* Cs4Ni2O5 (C2/c): PBE+U total magnetic moment per atom 0.0 Bohr magnetons per atom
* YCrFe11 (Imm2): GGA-PBE total magnetic moment per atom 1.5 Bohr magnetons per atom
* TiCoNiAl (P4mm): GGA-PBEsol total magnetic moment per atom 0.1 Bohr magnetons per atom
* Pb2FeTaO6 (lead ferrotantalate) (P4/mmm): LDA (remark: not the ground state) total magnetic moment per atom 0.4 Bohr magnetons per atom
* MnAl2Te4 (I-42m), +3.6% shear, axes [001] and [100]: GGA-PBE total magnetic moment per atom 0.0 Bohr magnetons per atom
* FeNbO2F2 (Imma): r²SCAN total magnetic moment per atom 0.7 Bohr magnetons per atom
* Sr2FeBiO6 (Fm-3m): LDA (remark: not the ground state) total magnetic moment per atom 0.3 Bohr magnetons per atom
* cubic europium(II) titanate, +2.4% (110) biaxial strain: GGA-PBEsol total magnetic moment per atom 1.4 Bohr magnetons per atom [experiment: unstrained EuTiO3 (perovskite, slightly tetragonal at low temperature, I4/mcm): saturation moment per atom 1.346 μB (powder, SQUID magnetometry)]
* Fe2CoNiB4 (Pm), +2% (001) biaxial strain: GGA-PBE total magnetic moment per atom 0.1 Bohr magnetons per atom
* PdCo3GeSi (Pmma): GGA-PBE total magnetic moment per atom 0.2 Bohr magnetons per atom
* CrS2 (Fd-3m), spins alternating (001) planes: LDA total magnetic moment per atom 0.0 Bohr magnetons per atom
* MoReS4 (P-6m2): r²SCAN+rVV10 total magnetic moment per atom 0.1 Bohr magnetons per atom
* VNiSi (F-43m): r²SCAN total magnetic moment per atom 0.3 Bohr magnetons per atom
* MnCoPdNi (Pmm2), +2.25% biaxial strain in the (100) plane: revPBE total magnetic moment per atom 1.6 Bohr magnetons per atom
* FeNiB (Ima2), -2.4% [010] uniaxial strain: GGA-PBEsol total magnetic moment per atom 0.7 Bohr magnetons per atom
* MnHfO3 (Pnma): PBE+U total magnetic moment per atom 0.0 Bohr magnetons per atom
* CaLaVO4 (Aem2): r²SCAN total magnetic moment per atom 0.3 Bohr magnetons per atom
* Ca3Mn2Al7 (R-3m): GGA-PBE total magnetic moment per atom 0.0 Bohr magnetons per atom
* VB2O4F (P3_2): PBE+U total magnetic moment per atom 0.2 Bohr magnetons per atom
* CsCl-type NiMn: LDA total magnetic moment per atom 2.1 Bohr magnetons per atom
* Ni4TiGeO8 (F-43m): PBE+U total magnetic moment per atom 0.0 Bohr magnetons per atom
* NiO (nickelous oxide) (I-4m2): GGA-PBEsol (remark: not the ground state; doubtful: it relaxed to a cell whose proportions differ from the given one's by over 8%) total magnetic moment per atom 0.0 Bohr magnetons per atom
* Fe2Si (diiron silicide) (P6_3/mmc): optB88-vdW total magnetic moment per atom 1.0 Bohr magnetons per atom
* Ba2YFe4O8 (Cmmm): r²SCAN total magnetic moment per atom 0.1 Bohr magnetons per atom